Simulation summary

crystal; space group; theory; remark; volume [Å³ per atom]; experiment
Ti2NbMoFe2; C2/m; r²SCAN; -; 14.8; -
LiFeSn2O6; C2/c; PBEsol; not the ground state; 12.1; -
Sn2GeTeSe3; Cm; PET-OMAD-S (machine-learned potential); -; 26.1; -
InSeO3F; P21/m; HSE06; -; 15.1; -
Ga2NP; P1; PBEsol; doubtful: it relaxed to a cell whose proportions differ from the given one's by over 8%; 15.3; -
Ti2NbTe6; C2/m; BEEF-vdW; -; 29.1; -
CaIrInGa2Al; Pmma; SevenNet-l3i5 (machine-learned potential); -; 19.8; -
Sc3HfPd4; R-3m; SevenNet-0 (machine-learned potential); -; 18.4; -
BiSb6As; R3m; PBEsol; -; 29.7; -
Pd2Cd; P-1; PBEsol; -; 15.8; -
Ba2Bi2O2Te3; C2/m; r²SCAN; -; 30.7; -
KPrTe2; R-3m; PBEsol; -; 36.3; volume 37.21 Å³/atom (diffraction)
BaPbCl4; P4/mmm; PET-OMat-S (machine-learned potential); -; 31.5; -
Nb2PdSi2; P4/mbm; PET-MAD-S 1.6 (machine-learned potential); -; 15.2; -
ordered PbSe0.5Te0.5; Pmm2; r²SCAN; -; 32.8; -
Ti4Fe5Al; P4/mmm; PBEsol; -; 12.2; -